A neutral Y vacancy (site 1 of 2) in Y2Sc3InN6 (Cm) (24-atom cell) was studied in WC (remark: doubtful), where its net magnetic moment of the simulation cell (spin only) equals 0.208 μB and its maximum spin magnetic moment on a single atom equals 0.058 μB.
Within PBEsol, a slab model of the (110) surface of InN (about 8 Å thick, with Sc for the outermost In) is found to have an ionization energy of 3.65 eV.
Within PBEsol, a Ni-on-Al substitution (site 1 of 2) in monoclinic GaAlP2 (Cm) (under +0.8% of biaxial strain in the (001) plane ({311} on the underlying cubic axes), 25% Ni) is found to have a lattice parameter along the a axis of 12.89 Å, a lattice constant b of 3.891 Å, a unit-cell edge length c of 6.513 Å, an avg. dopant–NN distance (4 neighbors) of 2.207 Å and a change in cell volume per atom of -2.280 %.
a trigonal SnSi2(11-20) slab (P3m1) (4.1 Å film, hydrogen-capped) was studied in PBE, where its E_surf with the bulk solid and H2 molecules as reference states equals 0.156 J m⁻².
Within PBEsol, an orthorhombic NiSi(010) slab (Pmmn) (6.5 Å film) is found to have a density of states at the Fermi energy of 0.322 states/eV per atom.
Within r²SCAN+rVV10, a sheet of PbO (P4/nmm) (1 layer) is found to have a ΔEf of -1.19 eV per atom.
trigonal Ga8Te2Se3S3 (P3m1) was studied in PBE+D3(BJ), where its lattice parameter along the a axis equals 3.792 Å, its unit-cell edge length c equals 31.70 Å, its volumetric mass density equals 4.822 g/cm^3, its average nearest-neighbour interatomic distance equals 2.454 Å and its average distance between Ga and its 4 nearest neighbours equals 2.472 Å.
Within SCAN, the (0001) surface of hexagonal Na3Sb (P63/mmc) (19.1 Å film) is found to have a conduction band minimum below the vacuum level of 1.93 eV. In the lab, Na3Sb (hexagonal, P63/mmc) shows an electron affinity of 2.5 eV (n-type).
an orthorhombic Ga5P4Sb(100) slab (Imm2) (6.0 Å film) was studied in HSE06@PBE, where its ionization energy equals 5.62 eV.
Co6Pd (C2/m) was studied in MACE-MPA-0 (machine-learned potential), where its ΔEf equals 0.05 eV per atom.
A neutral Al vacancy defect (site 2 of 2) in orthorhombic AlF3 (Cmcm) (24-atom cell) was studied in PBEsol, where its net magnetic moment of the simulation cell (spin only) equals 3.001 μB and its maximum spin magnetic moment on a single atom equals 0.452 μB.
A Fe-on-Al substitution (next to 8 Al, 2 Nb and 2 Ta) in monoclinic TaNbAl6 (C2/m) (1 in 18) was studied in PBEsol, where its lattice parameter along the a axis equals 9.325 Å, its lattice constant b equals 3.823 Å, its unit-cell edge length c equals 7.650 Å, its avg. dopant–NN distance (12 neighbors) equals 2.783 Å and its change in cell volume per atom equals -0.489 %.
Within WC, a Sb-on-As substitution in CeMg2Si2-type BaPd2As2 (25% Sb) is found to have an average DOS within approximately ±0.4 eV of the Fermi level of 0.563 states/eV per atom.
A freestanding sheet of hexagonal graphite (C) (1 layer) was studied in PW91 (remark: doubtful), where its WF equals 4.28 eV. Experiment gives C (graphene, P63/mmc) a work function of 4.5 eV (monolayer, UPS).
Within r²SCAN+rVV10, an I-on-Se substitution (2-fold site) in orthorhombic Sb2Se3 (Pnma) (1 in 24) (remark: doubtful: it includes the strain energy of another functional's geometry) is found to have a substitution energy of 0.46 eV.
Within PBE+D3(BJ), monoclinic WMo2VO8 (Cm) is found to have a cell volume per atom of 11.2 Å³/atom.
monoclinic WMo (P2_1/m) was studied in PBEsol, where its average DOS within approximately ±0.2 eV of the Fermi level equals 0.516 states/eV per atom and its mean magnitude of the group velocity on the Fermi surface equals 7.386 10⁵ m/s.
monoclinic Ga2AlAs3 (Pm) was studied in PBEsol, where its cell volume per atom equals 22.7 Å³/atom.
Within PBE, triclinic Ge2Se3S (P1) is found to have a cell volume per atom of 33.0 Å³/atom.
A neutral W vacancy defect (next to 4 Ge and 6 Si) in monoclinic NbWGeSi3 (Pm) (24-atom cell, from the pure elements) was studied in PBEsol, where its defect formation enthalpy ΔHf equals 3.69 eV.
a monoclinic KSbS2(001) slab (C2/c) (5.8 Å film) was studied in r2SCAN, where its surface formation energy equals 0.15 J m⁻².
Within PBEsol, a rhombohedral Ga2NAs(11-20) slab (R3m) (7.2 Å film) is found to have a surface formation energy of 0.28 J m⁻².
Cd substituting for Na in NaBeAs (P63/mmc) (12.5% Cd) was studied in PBEsol, where its calculated energy gap between occupied and unoccupied states equals 0.000 eV.
Within PBE, the (001) surface of NbGe2 (I4/mmm) (4.2 Å film) is found to have a WF of 4.32 eV.
tetragonal AuTl2 (I4/mcm) was studied in PET-OMAD-S (machine-learned potential), where its ΔEf equals -0.01 eV per atom.
Within LDA, an In-on-Sn substitution in tetragonal SnSi3 (P-4m2) (25% In) is found to have a lattice parameter along the a axis of 3.963 Å, a unit-cell edge length c of 5.785 Å, an avg. dopant–NN distance (4 neighbors) of 2.526 Å and a change in cell volume per atom of -0.196 %.
Within PBE, a GaN(10-10) slab (8.4 Å film) is found to have a conduction band minimum below the vacuum level of 4.17 eV. Experimentally, it has an electron affinity of 4.06 eV ((10-10) face, scanning tunnelling spectroscopy in vacuum).
Within PBEsol, a neutral La interstitial in LaPb3 (P4/mmm) (under +1% of biaxial strain in the (001) plane, 32-atom cell) is found to have an average DOS within approximately ±0.4 eV of the Fermi level of 0.587 states/eV per atom.
Within LDA, a neutral Bi-on-Se antisite (site 6 of 6) in BiSb3Se6 (Cm) (30-atom cell, from the pure elements) (remark: doubtful: it includes the strain energy of another functional's geometry) is found to have a defect formation enthalpy ΔHf of 1.70 eV.
an orthorhombic PbSO3(001) slab (Pnma) (13.5 Å film) was studied in PBEsol, where its ionization energy equals 6.08 eV.
an orthorhombic HfSi2C3(110) slab (Cmc2_1) (9.9 Å film) was studied in r2SCAN, where its average nearest-neighbour interatomic distance equals 1.891 Å, its film thickness measured between the outermost atomic centers equals 8.413 Å and its shortest interatomic distance d_min equals 1.775 Å.
A freestanding sheet of monoclinic TaMoS2Se2 (Cm) (1 layer) was studied in PBE+D3(BJ), where its average nearest-neighbour interatomic distance equals 2.467 Å, its separation of the outermost nuclei along the surface normal equals 3.461 Å, its lattice parameter along the a axis equals 3.308 Å and its lattice constant b equals 5.717 Å.